When BaAgP (space group P63/mmc) is calculated with DFT-PBEsol, the heat of formation is -0.78 eV/atom.

When CeGdAs (space group I4/mmm) is calculated with DFT-r2SCAN, the highest magnetic moment on any atom is 7.26 μB, the spontaneous magnetization is 1.08 T and the abs((N_↑ − N_↓)/(N_↑ + N_↓)) at E_F is 46 %.

When CsHfF5 (space group C2/m) is calculated with DFT-r2SCAN, the magnetic moment per atom is 0.00 Bohr magnetons per atom.

We ran DFT-r2SCAN on RbGdPt6Be2 (space group P6/mmm) and found that its magnetic moment per atom is 0.71 Bohr magnetons per atom.

We ran DFT-r2SCAN on La4BiO4Br (space group C2/c) and found that its heat of formation is -3.05 eV/atom.

We ran DFT-r2SCAN on Sr2SnS4 (space group Ama2) and found that its ε_∞ (r2SCAN) is 4.82.

When TlSbO2 (space group P4mm) is calculated with rev-vdW-DF2, the heat of formation is -1.08 eV/atom.

We ran DFT-r2SCAN on AcHfF7 (space group R3) and found that its magnetic moment per atom is 0.00 Bohr magnetons per atom.

As measured, PbSnF4 (P4/nmm) has a density of 6.57 g/cm³ (tetragonal, X-ray density). We ran optB86b-vdW on tetragonal PbSnF4 and found that its density is 6.88 g cm⁻³ and its formation energy with respect to competing phases is 2 meV/atom.

We ran DFT-HSE06 on BaCaSn (space group Pnma) and found that its calculated band gap is 0.61 eV.

When K2MgTiSe4 (space group Fddd) is calculated with DFT-PBE, the density is 3.00 g cm⁻³, the formation energy with respect to competing phases is 12 meV/atom and the cohesive energy E_c is 3.62 eV/atom.

Experiment gives CuTe (Pmmn) a volume of 22.45 Å³/atom (diffraction). When CuTe (space group P-6m2) is calculated with DFT-HSE06, the cell volume per atom is 26.0 A^3/atom.

As measured, UIrGe (Pnma) has an ordered moment of 0.36 μB (TiNiSi type, single crystal, for U, neutron diffraction). We ran DFT-r2SCAN on UIrGe (space group Pnma) and found that its highest magnetic moment on any atom is 1.94 μB, its spontaneous magnetization is 0.00 T, its abs((N_↑ − N_↓)/(N_↑ + N_↓)) at E_F is 0.0 % and its FM stabilisation energy against the most favourable competing order is -48 meV per magnetic atom.

When MnO2 (β, P42/mnm) is measured, the band gap is 0.26 eV. We ran DFT-r2SCAN on alpha-MnO2 and found that its calculated smallest direct gap is 1.60 eV.

When ScBe5 (space group P6/mmm) is calculated with DFT-r2SCAN, the heat of formation is -0.21 eV/atom.

We ran r²SCAN+rVV10 on Tl2ZrSe3 (space group P21/m) and found that its heat of formation is -1.05 eV/atom.

We ran DFT-r2SCAN on Hf2Fe (space group Fd-3m) and found that its density is 12.47 g cm⁻³ and its density of states at the Fermi level is 0.62 per eV per atom.

We ran DFT-r2SCAN on RbNaO (space group P4/nmm) and found that its magnetic moment per atom is 0.00 Bohr magnetons per atom.

When Ba2SrTeO6 (space group R-3) (temperature: 1600) is calculated with PET-MAD, by heating in classical dynamics, the lowest temperature at which the thermally averaged structure changes symmetry on heating in MD with a foundation-model potential is 250 K.

When AgOsF6 (space group P42/mcm) is calculated with DFT-r2SCAN (remark: the magnetic order is undecided), the magnetic moment per atom is 0.38 Bohr magnetons per atom.

When Sr4ZrRu3O12 (space group P21/c) is calculated with DFT-r2SCAN, the minimum swap energy ΔE_swap over pairs of unlike atoms is 0.02 eV.

We ran DFT-r2SCAN on LuMgNi4Sn2 (space group R-3m) and found that its density is 9.18 g cm⁻³, its cohesive energy E_c is 4.23 eV/atom and its density of states at the Fermi level is 0.51 per eV per atom.

We ran DFT-r2SCAN on Rb3SbAs6 (space group R3) and found that its magnetic moment per atom is 0.00 Bohr magnetons per atom.

When ZnIn2At4 (space group P21) is calculated with r²SCAN+rVV10, the magnetic moment per atom is 0.00 Bohr magnetons per atom.

When VMoCl6 (space group R-3) is calculated with r²SCAN+U+rVV10, the magnetic moment per atom is 0.62 Bohr magnetons per atom.

When Sr(OH)2 (space group Cm) is calculated with r²SCAN+rVV10, the density is 3.48 g cm⁻³, the formation energy with respect to competing phases is 54 meV/atom and the cohesive energy E_c is 4.42 eV/atom.

We ran DFT-r2SCAN on Ruddlesden–Popper Sr4V3O10 and found that its heat of formation is -3.04 eV/atom.

We ran DFT-HSE06 on Cs2AgFeBr6 (space group Fm-3m) and found that its spontaneous magnetization is 0.00 T.

In the lab, PbF2 (phase not stated) shows a band gap of 5.8 eV (300 K). We ran DFT-HSE06 on PbF2 (space group P-62m) and found that its calculated band gap is 4.38 eV.

When Li2BaSrP2 (space group P-3m1) is calculated with DFT-HSE06, the calculated band gap is 1.68 eV.

When ScFe2Co3 (space group P4/mmm) is calculated with DFT-r2SCAN, the heat of formation is -0.20 eV/atom.

Measurements on CoSbS (Pmn21) find a density of 6.89 g/cm³ (costibite, calculated from cell, X-ray). When costibite CoSbS (space group Pmn21) is calculated with DFT-PBE, the density is 6.83 g cm⁻³, the formation energy with respect to competing phases is 12 meV/atom, the cohesive energy E_c is 3.94 eV/atom and the density of states at the Fermi level is 0.154 per eV per atom.